Simulation summary

Compound & Space group & System & Method & Remark & Total magnetic moment per atom [μB per atom] & measured \\
\hline
monoclinic MnCa5P4 & Cm & - & r²SCAN & not the ground state & 0.50 & - \\
orthorhombic MoWVGe6 (100) surface & Fmm2 & d_slab = 9.3 Å & GGA-PBEsol & - & 0.11 & - \\
FeCo5Pd & R3m & - & GGA-PBEsol & - & 1.57 & - \\
CoAuIn & P3m1 & (11-20) surface, 6.7 Å film & HSEsol & - & 0.61 & - \\
monoclinic MnAsSe4 & C2/m & free-standing 2D crystal, 2 layers thick & DFT-LDA & - & 0.37 & - \\
trigonal VMnInF6 (11-20) surface & P312 & d_slab = 11.0 Å & r²SCAN & - & 0.78 & - \\
NdP5 & P21/m & (001) surface, 10.4 Å film & N12 & - & 0.52 & - \\
FePdTe4 & P2/m & - & HSEsol & - & 0.19 & - \\
orthorhombic VYO3 (001) surface & - & d_slab = 7.8 Å & HSE12s & - & 0.40 & - \\
cubic Rh3Cr (111) surface & Pm-3m & d_slab = 4.3 Å & GGA-PBEsol & doubtful & 0.36 & - \\
trigonal NbTaFeBa3O9 & P3m1 & - & AM05 & - & 0.27 & - \\
tetragonal Co5Mn (101) surface & P4/mmm & d_slab = 4.7 Å & PBEsol+SOC & - & 2.04 & - \\
TlCdCrCl6 & P312 & (11-20) surface, 9.7 Å film & r²SCAN & - & 0.33 & - \\
trigonal AlRuSrO6 (11-20) surface & P312 & d_slab = 5.0 Å & GGA-PBEsol & - & 0.11 & - \\
PdCo3 & - & slab model of the (0001) surface, ca. 8 Å thick, outermost palladium exchanged for tungsten & GGA-PBEsol & - & 0.93 & - \\
cubic AlFeCr2 (110) surface & F-43m & d_slab = 4.0 Å & PBEsol+SOC & doubtful & 0.51 & - \\
tetragonal Cu4Ni4Pd (110) surface & I4/mmm & d_slab = 10.7 Å & HISS & - & 0.44 & - \\
tetragonal IrCs2Br5 & P4/mmm & - & r²SCAN & - & 0.05 & - \\
tetragonal ULaAs2 & P4/mmm & - & r²SCAN & - & 0.65 & - \\
PdNiF6 & R-3 & (11-20) surface, 7.4 Å film & GGA-PBEsol & - & 0.25 & - \\
trigonal CrMgF6 (11-20) surface & P312 & d_slab = 12.0 Å & r²SCAN & - & 0.25 & - \\
Co2NiPtCu6 & Pm & - & N12 & - & 0.29 & - \\
tetragonal MnGe4Se5 & I4 & - & DFT-LDA & - & 0.50 & - \\
monoclinic FeSb2F8 & C2/m & - & r²SCAN & - & 0.36 & - \\
tetragonal Co7Mn3 & P4/mmm & - & HSE & not the ground state; doubtful & 2.38 & - \\
monoclinic CrNa2F4 (010) surface & P21/c & d_slab = 14.0 Å & r²SCAN & - & 0.57 & - \\
orthorhombic MnCrSb2O8 & Cmmm & - & r²SCAN+rVV10 & not the ground state & 0.58 & - \\
Mg2TiAu3 & P4/mmm & (101) surface, 12.0 Å film & r²SCAN & - & 0.20 & - \\
β-Ni2P2O7 (110) surface & - & d_slab = 5.0 Å & PBEsol+SOC & not the ground state & 0.36 & - \\
Fe5Ir & P4/mmm & (101) surface, 10.7 Å film & optB88-vdW & - & 2.35 & - \\
L12 FePd3 & Pm-3m & - & HSE & - & 1.14 & saturation moment per atom = 1.1 μB (magnetic induction) \\
tetragonal Ir2UGe2 (100) surface & P4/nmm & d_slab = 4.1 Å & GGA-PBEsol & not the ground state & 0.28 & - \\